Calculated properties

Al3NiW2 [R-3m, #166]
functional: HSE06 hybrid DFT
average volume per atom: 13.6 Å3/atom

Nb4S3Se5 [P3m1], -2.4% uniaxial strain along [1-100]
functional: HSE06+D3(BJ)
average volume per atom: 19.5 Å3/atom

Al4As6GaIn [P3m1, #156]
functional: PET-MAD-S 1.6 (machine-learned potential)
average volume per atom: 23.8 Å3/atom

Ca3Zn [Pm-3m, #221]
functional: DFT (PBEsol)
average volume per atom: 31.0 Å3/atom

Mg4S2SeTe [Cm]
functional: PBEsol+D3(BJ)
average volume per atom: 25.5 Å3/atom

wurtz-stannite Cu2S4SiZn, at 5 GPa
functional: r2SCAN meta-GGA
average volume per atom: 17.0 Å3/atom
measured: Cu2S4SiZn (Pmn21) at ambient pressure: volume = 18.26 Å³/atom (296 K, diffraction)

B7NP6 [I-4m2, #119]
functional: GFN1-xTB (tight binding)
average volume per atom: 11.1 Å3/atom

N4Nb2TiV [Pmm2, #25]
functional: r2SCAN+SOC
average volume per atom: 9.9 Å3/atom

Br6CdRbSb [P312, #149]
functional: r2SCAN meta-GGA
average volume per atom: 38.3 Å3/atom

SrSiSO6 [P312]
functional: r2SCAN+rVV10
average volume per atom: 11.0 Å3/atom

EuLaZn3In [P3m1]
functional: MACE-MPA-0 (machine-learned potential)
average volume per atom: 24.5 Å3/atom

Bi2PS3Sc6 [C2/m, #12]
functional: HSE06 hybrid DFT
average volume per atom: 20.7 Å3/atom